DFT results

| Compound | Space group | System | Method | Result | experiment |
|---|---|---|---|---|---|
| rhombohedral Li3MoS3F3 | R3, no. 146 | - | DD-PBE0 | calculated smallest direct gap 1.631 eV | - |
| AgC2N3 | Pnma | -3% uniaxial strain along [001], other dimensions held | HSE06 | calculated smallest direct gap 5.161 eV | - |
| tetragonal In2STe2 | I41md, no. 109 | - | PBEsol | calculated smallest direct gap 1.072 eV | - |
| orthorhombic SrHfSi2O7 | Cmcm, no. 63 | - | r2SCAN | calculated smallest direct gap 5.388 eV | - |
| trigonal Na2RhO2F | P-3m1, no. 164 | - | HSE06 | calculated smallest direct gap 3.628 eV; hole mass (harmonic mean over directions) 6.059 m_e | - |
| trigonal ordered Mg0.5Hg0.25Zn0.25S | P3m1, no. 156 | - | HSE06 | calculated smallest direct gap 2.135 eV | - |
| rhombohedral RbRhS2 | R3m, no. 160 | - | LDA (VWN) | calculated smallest direct gap 1.061 eV | - |
| orthorhombic CaMg2Se3 | Immm, no. 71 | - | HSE06 | calculated smallest direct gap 3.221 eV | - |
| orthorhombic Zn2PN3 | Cmc21, no. 36 | -2% axial strain in the [100] direction | LMBJ | calculated smallest direct gap 4.557 eV | - |
| trigonal MgSb2O6 | P-31m, no. 162 | - | PBEsol | calculated smallest direct gap 2.370 eV | MgSb2O6 (P42/mnm): band gap = 4.05 eV (powder, UV-vis diffuse reflectance) |
| rhombohedral Sb2Se2Te | R-3m, no. 166 | - | r²SCANh | calculated smallest direct gap 0.661 eV | - |
| BeCuGaSe3 | Cm | - | HSE06 | calculated smallest direct gap 1.816 eV | - |
| monoclinic Al2S2Se | Cc, no. 9 | - | HISS+SOC | calculated smallest direct gap 4.603 eV; hole mass (harmonic mean over directions) 1.565 m_e; shear modulus (Hill average) 23.84 GPa; Young's modulus (Hill average) 57.36 GPa; Poisson's ratio (Hill average) 0.203; longitudinal speed of sound in a polycrystal 4.755 km/s | - |
| orthorhombic Hg3S2Te | Imm2, no. 44 | - | HISS | calculated smallest direct gap 0.233 eV | - |
| CaMg3Se4 | Cm | -3.6% uniaxial strain along [010] | HSE12s | calculated smallest direct gap 3.547 eV | - |
| monoclinic ScInS3 | P21/m, no. 11 | -0.75% axial strain in the [010] direction | HSE06+D3 | calculated smallest direct gap 2.965 eV; energy relative to the unstrained cell 0.423 meV/atom; uniaxial stress, positive in tension -0.648 GPa | - |
| K2NaTaO8 | I-42m | - | HSE06 | calculated smallest direct gap 5.412 eV | - |
| trigonal ordered Sn0.5Si0.5S0.5Se1.5 | P3m1, no. 156 | - | rVV10 | calculated smallest direct gap 0.835 eV | - |
| tetragonal SrGaTlS4 | P4/nbm, no. 125 | - | r²SCAN0 | calculated smallest direct gap 3.861 eV | - |
| monoclinic RbKAgAs | P21/m, no. 11 | - | optB86b-vdW | calculated smallest direct gap 1.254 eV | - |
| orthorhombic K2Li2SnTe4 | Fmm2, no. 42 | (001) biaxial strain, ε∥ = +3.6%, ε⊥ = 0 | HSE06 | calculated smallest direct gap 2.061 eV | - |
| orthorhombic FrCs3Br4 | Cmmm, no. 65 | -0.75% (010) biaxial strain | DD-RSH-CAM | calculated smallest direct gap 7.452 eV | - |
| monoclinic ZnGaAlS2O2 | C2, no. 5 | -2% (001) biaxial strain | HSE06 | calculated smallest direct gap 2.786 eV; energy relative to the unstrained cell 7.318 meV/atom; mean in-plane stress, positive in tension -3.618 GPa | - |
| tetragonal Cs2POF5 | I4mm, no. 107 | - | GW (G₀W₀@HSE06) | calculated smallest direct gap 8.317 eV | - |
| orthorhombic K4IBrCl2F4 | Amm2, no. 38 | (001) biaxial strain, ε∥ = -4.5%, ε⊥ = 0 | HSE06 | calculated smallest direct gap 3.242 eV | - |
| orthorhombic BeZn2O3 | Imm2, no. 44 | - | DD-RSH-CAM | calculated smallest direct gap 5.308 eV | - |
| monoclinic ordered Ga0.25Sc0.25In0.5N | Cm, no. 8 | +1% (100) biaxial strain | HSE06 | calculated smallest direct gap 2.539 eV; energy relative to the unstrained cell 3.236 meV/atom; mean in-plane stress, positive in tension 4.449 GPa | - |
| ZnO | P3m1 | +2.4% biaxial strain in the (0001) plane, other dimensions held | HSE06 | calculated smallest direct gap 2.314 eV; energy relative to the unstrained cell 13.76 meV/atom; mean in-plane stress, positive in tension 7.339 GPa | unstrained ZnO (P63mc): band gap = 3.37 eV (300 K) |
| monoclinic ordered Mg0.25Cd0.25Zn0.5S | Cm, no. 8 | +0.8% (001) biaxial strain | HISS | calculated smallest direct gap 3.569 eV | - |
| orthorhombic ordered Mg0.5Hg0.25Zn0.25Te | Pmm2, no. 25 | +1.6% (100) biaxial strain | MN15-L | calculated smallest direct gap 1.253 eV | - |
| tetragonal BeCd3S4 | I-42m, no. 121 | - | DSH | calculated smallest direct gap 3.181 eV | - |
| tetragonal BeCu2SnTe4 | I-4, no. 82 | -0.8% axial strain in the [100] direction | HISS | calculated smallest direct gap 1.485 eV; energy relative to the unstrained cell 0.277 meV/atom; uniaxial stress, positive in tension -0.409 GPa | - |